C7H3F2P in P21/m / rVV10 / formation energy -0.21 eV/atom
intermetallic Ti$_{2}$WAl$_{2}$ in C2/m, #12, -2.4% biaxial strain parallel to (001) / HSE06 / volume 15.5 Å³/atom
Cs$_{2}$MnF$_{6}$ (cesium manganese fluoride) in P$\bar{3}$m1, #164, -2% biaxial strain parallel to (0001) / r2SCAN / computed band gap 3.47 eV
TaNb$_{6}$WC$_{4}$ (tantalum niobium tungsten carbide) in P3m1, #156, -0.5% biaxial strain parallel to (0001) / PBEsol+DMFT / largest lasting moment of a d shell in the paramagnet 0.056 μB / largest instantaneous moment of a d shell 1.685 μB / mass enhancement of the quasiparticles 1.059
ZrPtS$_{4}$ (zirconium platinum sulfide) in P2/m, #10, +1% axial strain along [001] at fixed cross-section / TASK / computed band gap 1.20 eV
intermetallic Nb$_{7}$W in I4/mmm, #139 / r2SCAN / volume 17.7 Å³/atom
HgCd$_{2}$SnS$_{4}$ (mercury cadmium tin sulfide) in Cmmm, #65 / HSE06 / density of states within about 0.2 eV of the Fermi level 0.159 states/eV per atom
La$_{2}$CoLiC (lanthanum cobalt lithium carbide) in P4/mmm, #123 / r2SCAN / density 5.598 g/cm³ / mean distance to the nearest neighbour 2.455 Å / lattice constant a 5.385 Å / lattice constant c 3.639 Å / mean distance from the Li site to its 22 nearest neighbours 3.739 Å
BaGeS2O8 in R-3m / MACE-MPA-0 (machine-learned potential) / elastic constant C44 6.99 GPa / Poisson's ratio (Hill average) 0.367 / longitudinal speed of sound in a polycrystal 4.288 km/s / transverse speed of sound in a polycrystal 1.968 km/s / elastic Debye temperature 276.9 K
Mn7Ga2O6 in C2/m / r2SCAN / magnetic moment 1.87 μB/atom
CrSi$_{2}$ (chromium silicide) in P4/mmm, #123 / WC (remark: not the ground state) / magnetic moment 0.50 μB/atom
Li$_{4}$HF$_{3}$ in Pm$\bar{3}$m, #221 / LDA / elastic constant C44 59.08 GPa / Poisson's ratio (Hill average) 0.201 / longitudinal speed of sound in a polycrystal 8.075 km/s / transverse speed of sound in a polycrystal 4.941 km/s / elastic Debye temperature 822.2 K
ordered In$_{0.5}$Ga$_{0.5}$S$_{0.25}$Se$_{0.75}$ in Pm, #6, -3.6% biaxial strain parallel to (001) / r²SCAN+D3(BJ) / hole mass (harmonic mean over directions) 0.385 m_e / energy relative to the unstrained cell 24.04 meV/atom / mean in-plane stress, positive in tension -4.270 GPa
intermetallic Sc$_{2}$TiIn in P4/mmm, #123 / LAK / density of states within about 0.2 eV of the Fermi level 1.119 states/eV per atom / mean Fermi velocity 2.993 10⁵ m/s
ordered Mg$_{0.5}$Zn$_{0.5}$Na$_{2}$SiSe$_{4}$ in Amm2, #38, pressure: 1 GPa / PBEsol / volume 25.8 Å³/atom
La$_{3}$Pt$_{3}$InGaSn in Pm, #6, -1.5% biaxial strain parallel to (100) / r2SCAN / longest distance from In to its first shell of neighbours 3.453 Å / strain normal to the (100) plane 1.656 %
C$_{7}$H$_{5}$F$_{2}$NO in P2$_{1}$, #4, pressure: 4 GPa / r²SCAN+D3(BJ) / lattice constant a 4.258 Å / lattice constant b 8.223 Å / lattice constant c 7.583 Å / density 1.975 g/cm³ / mean distance to the nearest neighbour 1.168 Å / shortest distance from F to its first shell of neighbours 1.343 Å [observed: C7H5F2NO (P21): a = 4.468, b = 8.486, c = 8.881 Å (single crystal, 123 K, single-crystal X-ray diffraction, on the paper's own axes)]
CoNb2O6 in C2/m / PBEsol+SOC / magnetic moment 0.33 μB/atom
W$_{2}$MnTe$_{4}$Se$_{2}$ in P3m1, #156 / r²SCAN+rVV10 (remark: not the ground state) / magnetic moment 0.33 μB/atom
ZrTaSn2Te8 in P2/m / r²SCAN+D3(BJ) / volume 31.6 Å³/atom
matlockite-type PbFBr / RPA@r²SCAN / energy relative to the Cmcm structure -95.61 meV/atom
ordered Sn$_{0.5}$Ge$_{0.5}$ in P2$_{1}$, #4 / PBEsol / bulk modulus 47 GPa
CdCeCu2 in P63/mmc / r2SCAN (remark: doubtful) / volume 19.5 Å³/atom
C6H5N3OTe in P21, at 6 GPa / HSE06+D3(BJ) / computed band gap 2.26 eV
1T-PdSe$_{2}$, +1% strain applied along the [1$\bar{1}$00] axis / HSE06 / computed band gap 0.00 eV [observed: PdSe2 (orthorhombic, Pbca): band gap = 0.4 eV (polycrystal, thermal gap, p-type)]
δ-AuSn in P6$_{3}$/mmc, #194, +1.5% axial strain along [0001] at fixed cross-section / r2SCAN / mean distance to the nearest neighbour 2.862 Å / shortest distance from Au to its first shell of neighbours 2.834 Å / longest distance from Au to its first shell of neighbours 2.890 Å
CuSnZn$_{2}$O$_{4}$ (copper tin zinc oxide) in Imm2, #44, pressure: 2 GPa / rev-vdW-DF2 / density of states within about 0.2 eV of the Fermi level 0.266 states/eV per atom
UPdSb$_{2}$ (uranium palladium antimonide) in P4/nmm, #129 / PBEsol / density of states within about 0.4 eV of the Fermi level 1.771 states/eV per atom / largest spin moment on one atom 1.773 μB
BaSrCa4P2As2 in I4mm / HSE06 / formation energy -1.11 eV/atom
intermetallic HfPd in P4/nmm, #129 / r2SCAN / volume 18.2 Å³/atom
C$_{31}$H$_{19}$N$_{3}$ in Cc, #9, pressure: 1.5 GPa / PET-OMat-S+D3(BJ) (machine-learned potential) / volume 9.0 Å³/atom [observed: C31H19N3 (Cc) at ambient pressure: volume = 10.31 Å³/atom (102 K, diffraction)]
Sr$_{2}$Pt$_{3}$ZnGe$_{4}$ (strontium platinum zinc germanide) in P$\bar{4}$m2, #115 / HSE12 / volume 19.7 Å³/atom